Computed values

r2SCAN predicts that Mn5Pt in No. 47 (lattice parameters set to Mn5Co values) has a theoretical VBM–CBM gap of 0.00 eV.
HSE06 predicts that MnGeTe3 in No. 148 (AFM stacking of FM (0001) layers) has a theoretical VBM–CBM gap of 0.00 eV.
TPSS gives PbAg2GeS3Se in No. 4 a theoretical VBM–CBM gap of 1.03 eV.
PBEsol+DMFT gives MnCo4Al5 in No. 123 (+0.75% strain applied along the [100] axis) a theoretical VBM–CBM gap of 0.00 eV.
PBEsol gives Pb2Cd2SSe3 in P3m1 a theoretical VBM–CBM gap of 0.82 eV.
HSE06 predicts that In4Al2Sb3As3 in P-4m2 (+1.2% biaxial strain in the (001) plane) has a theoretical VBM–CBM gap of 0.38 eV.
r2SCAN predicts that Mg3Cd3S4Se2 in No. 156 ((0001)-plane biaxial strain: +1.5%) has a theoretical VBM–CBM gap of 1.91 eV.
HSE06+D3 gives C8H2F4O4 in No. 12 (at 4.5 gigapascals) a theoretical VBM–CBM gap of 5.18 eV.
PBE0@PBE gives ordered Mg0.5Zn0.5O in No. 8 a theoretical VBM–CBM gap of 4.39 eV. Experiment gives Mg0.5Zn0.5O (alloy, P63mc) a band gap of 4.5 eV (film).
HSE06 predicts that LaFeO3 in P4mm has a theoretical VBM–CBM gap of 3.63 eV.
HSE06 gives Mg4ZnGa in No. 123 a theoretical VBM–CBM gap of 0.00 eV.
HSE06 predicts that ordered Zr0.5Ti1.5CoNiGe2 in No. 6 (at 6 gigapascals) has a theoretical VBM–CBM gap of 0.00 eV.
LAK gives Al7As4Sb3 in No. 146 (+2.4% strain applied along the [0001] axis) a theoretical VBM–CBM gap of 1.78 eV. When Al7As4Sb3 (alloy, F-43m) is measured, the band gap is 1.64 eV (film, photocurrent spectrum).
HISS predicts that AgHg5Cu in No. 107 has a theoretical VBM–CBM gap of 0.00 eV.
vdW-DF gives Pb2ZrO4 in No. 139 (lattice parameters set to Ba2ZrO4 values) a theoretical VBM–CBM gap of 1.88 eV.
DD-r2SCANH gives C10H16N2O3Se4 in No. 15 a theoretical VBM–CBM gap of 4.59 eV.